Computed values

HfSnO4 (space group P2_12_12) | MACE-MPA-0+D3(BJ) (machine-learned potential) | mean atomic volume: 12.2 Å³/atom
PbHgSeTe (space group R3m) | GGA-PBEsol | mean atomic volume: 27.8 Å³/atom
MnFePtNi9 (space group Amm2), +3% uniaxial strain along [100] | GGA-PBEsol | mean atomic volume: 11.2 Å³/atom
HfV3Si8 (space group Amm2), uniaxial [001] strain of -0.75% | GGA-PBEsol | mean atomic volume: 13.5 Å³/atom
TiNbO4 (space group P-4m2) | GGA-PBE | mean atomic volume: 10.6 Å³/atom
Sr2TiSnO6 (space group P4/m), -0.75% biaxial strain in the (110) plane | rigid-ion Morse (force field) (remark: doubtful) | mean atomic volume: 12.6 Å³/atom
MnCuCd2 (space group P4/mmm) | MACE-MPA-0 (machine-learned potential) | mean atomic volume: 17.2 Å³/atom
dialuminium titanium pentaoxide (space group Cmc2_1), uniaxial [010] strain of +1% | rigid-ion Morse (force field) | mean atomic volume: 10.2 Å³/atom
low quartz (silicon(IV) oxide), (0001) plane strained biaxially by +0.5% | PET-MAD-S 1.6 (machine-learned potential) | mean atomic volume: 12.8 Å³/atom; vs lab value: unstrained SiO2 (P3221): volume 12.58 Å³/atom (298 K, diffraction)
fcc platinum monohydride | AM05 | mean atomic volume: 8.9 Å³/atom
Hf2ZrS5Se (space group P3m1), +1.5% biaxial strain in the (0001) plane | MACE-MPA-0+D3(BJ) (machine-learned potential) | mean atomic volume: 22.7 Å³/atom
Ge5Si (space group P-3m1), (0001) plane strained biaxially by -2% | SCAN | mean atomic volume: 21.5 Å³/atom
TiLaO3 (space group R-3) | GGA-PBE | mean atomic volume: 14.0 Å³/atom; vs lab value: TiLaO3 (Pm-3m): volume 12.05 Å³/atom (diffraction)
TiSnS4 (space group P3m1), -2.25% uniaxial strain along [11-20] | SevenNet-0+D3(BJ) (machine-learned potential) | mean atomic volume: 20.3 Å³/atom
TaSbO5 (space group Pm) | r2SCAN meta-GGA | mean atomic volume: 13.7 Å³/atom
ordered Ta0.5Nb0.5Ir (space group P4/mmm) | MACE-MPA-0 (machine-learned potential) | mean atomic volume: 16.2 Å³/atom
Mg3CdZn2O6 (space group Cm), +3% uniaxial strain along [010] | MACE-MPA-0 (machine-learned potential) | mean atomic volume: 13.1 Å³/atom
rock-salt GeS (space group Fm-3m) | GGA-PBEsol | mean atomic volume: 18.9 Å³/atom; vs lab value: GeS (Pnma): volume 20.48 Å³/atom (diffraction)
Mo5Cr2 (space group Fmmm), (001) plane strained biaxially by +2% | MACE-MPA-0 (machine-learned potential) | mean atomic volume: 15.0 Å³/atom
PtCuAl2 (space group P-3m1) | GGA-PBEsol | mean atomic volume: 15.9 Å³/atom
In2B3Sb5 (space group R3m) | PET-OMat-S (machine-learned potential) | mean atomic volume: 24.1 Å³/atom
gallium monoselenide (space group P6_3/mmc), (11-20) plane strained biaxially by +2% | GGA-PBE | mean atomic volume: 22.2 Å³/atom; vs lab value: unstrained GaSe (P-6m2): volume 24.14 Å³/atom (diffraction)
palladium (space group Fd-3m) | GGA-PBE | mean atomic volume: 16.2 Å³/atom; vs lab value: Pd (Fm-3m): volume 14.71 Å³/atom (diffraction)
TiHfSiN (space group R3m) | PET-MAD-S 1.6 (machine-learned potential) | mean atomic volume: 13.8 Å³/atom
Cd2CrO4 (space group I4/mmm), at 15 GPa | GGA-PBE | mean atomic volume: 11.0 Å³/atom
Li3Ag3Sn2 (space group Pmm2), (001) plane strained biaxially by -1.5% | SevenNet-0 (machine-learned potential) | mean atomic volume: 18.3 Å³/atom
monoclinic elemental selenium (space group P2_1/c) | DFT-LDA | mean atomic volume: 27.3 Å³/atom; vs lab value: volume 29.81 Å³/atom (299 K, diffraction)
cubic zirconium(III) nitride, uniaxial [001] strain of +2% | GGA-PBEsol | mean atomic volume: 11.9 Å³/atom; vs lab value: unstrained ZrN (Fm-3m): volume 11.99 Å³/atom (diffraction)
KSrCO3F (space group P-6m2), +1% biaxial strain in the (11-20) plane | PET-MAD-S 1.6 (machine-learned potential) | mean atomic volume: 16.2 Å³/atom; vs lab value: unstrained KSrCO3F (P-6m2): volume 16.07 Å³/atom (293 K, diffraction)
Mn4Al11 (space group P-1), (100) plane strained biaxially by +3.6% | r2SCAN meta-GGA (remark: doubtful) | mean atomic volume: 15.0 Å³/atom; vs lab value: unstrained Mn4Al11 (P-1): volume 14.45 Å³/atom (diffraction)
B2NAs (space group Amm2) | PBE+D3(BJ) | mean atomic volume: 12.7 Å³/atom
NbMo2N3 (space group P-6m2), -1% biaxial strain in the (10-10) plane | r2SCAN meta-GGA | mean atomic volume: 10.2 Å³/atom